Simulation summary

## Bi1 Cl1 Hf1, sheet, +1% in-plane biaxial strain
PET-OMat-S (machine-learned potential) results
min. optical phonon freq. at Γ (imag. as negative): 36.89 1/cm

## Al1 La1 O3 (I4/mcm)
PBEsol results
min. optical phonon freq. at Γ (imag. as negative): -27.00 1/cm
average high-frequency dielectric constant: 4.761
n∞ (orientational average): 2.182
birefringence n∥ − n⊥ relative to the optic axis: 0.034
observed: Al1 La1 O3 (R-3c): refractive index 2 (at 1240 nm, spectroscopic ellipsometry); Al1 La1 O3 (phase not stated): electronic permittivity 4

## As2 Ga5 In1 N8 (P-42m)
GFN1-xTB (tight binding) results
min. optical phonon freq. at Γ (imag. as negative): -345.7 1/cm

## C1 Cr1 N1 W1 (R3m)
SevenNet-0 (machine-learned potential) results
min. optical phonon freq. at Γ (imag. as negative): -175.5 1/cm

## Al1 Ga5 N6 (R3)
GFN1-xTB (tight binding) results
min. optical phonon freq. at Γ (imag. as negative): 99.28 1/cm

## wurtzite InSb, biaxially strained by +1% in the (10-10) plane
PET-MAD-S 1.6 (machine-learned potential) results
min. optical phonon freq. at Γ (imag. as negative): 34.64 1/cm

## ordered In0.5Ga0.5N (P3m1), (0001) biaxial strain, ε∥ = +1.5%, ε⊥ = 0
PET-OMAD-S (machine-learned potential) results
min. optical phonon freq. at Γ (imag. as negative): 102.4 1/cm

## Cu1 Ti1 (P4/nmm), biaxially strained by -3% in the (001) plane
PET-MAD-S 1.6 (machine-learned potential) results
min. optical phonon freq. at Γ (imag. as negative): 187.2 1/cm

## Mg2PdAg (P4/mmm)
r2SCAN results
min. optical phonon freq. at Γ (imag. as negative): 99.11 1/cm

## Ag5 In3 O4 (C2/m)
SevenNet-0 (machine-learned potential) results
min. optical phonon freq. at Γ (imag. as negative): -62.73 1/cm

## CsNO (Amm2)
LDA results
min. optical phonon freq. at Γ (imag. as negative): 129.3 1/cm

## Sn4S7Te (R3m)
SevenNet-l3i5 (machine-learned potential) results
min. optical phonon freq. at Γ (imag. as negative): 46.55 1/cm